Calculated properties

Formula & Space group & Case & measured & Functional & net magnetization [μ_B/atom] \\
\hline
cubic perovskite SrFeO3 & Pm-3m & -1.5% biaxial strain in the (110) plane & unstrained SrFeO3 (Pm-3m): saturation moment per atom 0.7 μB (in a saturating field, 4 K, pulsed-field magnetization along [111]) & rVV10 & 0.69 \\
Ti3Cu2Zn & P4/mmm & on the lattice of Sc3Cu2Zn & - & r2SCAN+SOC & 0.51 \\